Computed values

hexagonal HfCu2 [P6/mmm]; HSEsol; volume: 14.7 Å³/atom
monoclinic ScPO4 [P21/c], with the lattice vectors of ScSbO4; GW (G0W0@HSE06); calculated band gap: 4.46 eV [measured: unstrained ScPO4 (I41/amd): band gap = 7.2 eV]